Crystal	Space group	Method	Bulk modulus [GPa]	measured
Ga$_{2}$S$_{3}$	P$\bar{3}$m1, trigonal	PBE+D3(BJ)	46	Ga2S3 (Cc): bulk modulus 47 GPa (powder, high-pressure X-ray diffraction)